Simulation summary

rock-salt titanium carbide [Fm-3m] by MEAM (force field) -> shear modulus (Hill average) 156.8 GPa, Young's modulus (Hill average) 387.1 GPa, elastic constant C11 524.3 GPa, elastic constant C12 101.9 GPa, elastic constant C44 128.3 GPa, Poisson's ratio (Hill average) 0.234 [lab value: shear modulus = 187 GPa (single-crystal shear modulus on the glide plane), Young's modulus = 430 GPa (whisker), C11 = 513 GPa (single crystal, 298 K), C12 = 113 GPa, C44 = 175 GPa, Poisson's ratio = 0.19 (ceramic, 298 K, hot-pressed, pulse echo overlap)]